First-principles data

| Crystal | Space group | Theory | Average volume per atom [Å^3/atom] | experiment |
|---|---|---|---|---|
| orthorhombic SiP2 | Pnma | r²SCAN+rVV10 | 20.6 | SiP2 (Pa-3): volume = 15.36 Å³/atom (diffraction) |
| tetragonal Mg₄TeSe₂S | P4̄m2 | r²SCAN+rVV10 | 26.8 | - |
| cubic CrGe | P2₁3 | DFT (r2SCAN) | 14.7 | - |
| cubic Ag₃AuS₂ | I4₁32 | DFT (r2SCAN) | 19.5 | Ag3AuS2 (P4132): volume = 19.13 Å³/atom (diffraction) |
| tetragonal CsMn₂P₂ | I4/mmm | DFT (r2SCAN) | 24.4 | volume = 23.87 Å³/atom (diffraction) |
| orthorhombic Gd(SO₄)F | Pnma | DFT (r2SCAN) | 13.7 | - |
| Ti2Bi | I4/mmm | DFT (r2SCAN) | 21.6 | - |
| monoclinic GaAlTe₃ | Cc | r²SCAN+rVV10 | 31.4 | - |
| trigonal Ba₃Bi₂MgO₉ | P3̄m1 | DFT (r2SCAN) | 14.8 | - |
| cubic Fe₂AlGe | Fm3̄m | DFT (r2SCAN) | 11.7 | - |
| molysite (FeCl₃) | R3̄ | r²SCAN+U+rVV10 | 23.1 | volume = 23.04 Å³/atom (diffraction) |
| monoclinic Ag₂HgGeTe₃Se | Cm | r²SCAN+rVV10 | 29.9 | - |